First-principles data

[PBE] GeSn2N4 (I-42d): volume = 14 A^3/atom
[r2SCAN] Hf₅C₄N (R3̄m, #166), +1.2% biaxial strain in the (0001) plane: volume = 12 A^3/atom
[PBE] PtRbCsCl₆ (F4̄3m, #216): volume = 31 A^3/atom
[LDA] TiZr₂S₃Se₃ (P3m1, #156): volume = 21 A^3/atom
[PET-OMAD-S (machine-learned potential)] potassium metaantimonate (KSbO₃) (Fd3̄m, #227): volume = 15 A^3/atom; vs measured: KSbO3 (R-3): volume = 15.11 Å³/atom (diffraction)
[SevenNet-l3i5 (machine-learned potential)] Cu₂NCl (P4₂, #77): volume = 17 A^3/atom
[PBEsol] Zr₃Ge₃N₈ (R3, #146): volume = 12 A^3/atom
[PET-MAD-S 1.6+D3(BJ) (machine-learned potential)] BiNaO₂ (P4mm, #99), at 2.5 GPa: volume = 14 A^3/atom; vs measured: BiNaO2 (C2/c) at ambient pressure: volume = 15.60 Å³/atom (diffraction)
[rev-vdW-DF2] SnSSe (P3m1, #156), -2.4% biaxial strain in the (0001) plane: volume = 24 A^3/atom
[PBEsol] Bi₄CrMo (C2, #5), +2% uniaxial strain along [001]: volume = 25 A^3/atom
[PET-MAD-S 1.6 (machine-learned potential)] GaY₃N₄ (P3m1, #156), at 8 GPa (remark: doubtful): volume = 15 A^3/atom
[rSCAN] Sn₂LaNaO₆ (Fm3̄m, #225): volume = 13 A^3/atom
[PBE+D3(BJ)] HfPtSe4 (C2/m), +1.2% biaxial strain in the (100) plane: volume = 23 A^3/atom
[PBEsol] WTiN₂ (P6̄m2, #187), at 2 GPa: volume = 10 A^3/atom
[r2SCAN] sudburyite (PdSb) (P63/mmc), started as P63/mmc: volume = 21 A^3/atom; vs measured: volume = 20.10 Å³/atom (diffraction)
[PBEsol] Ni₂Fe₃ (C2/m, #12), +1.2% biaxial strain in the (100) plane: volume = 11 A^3/atom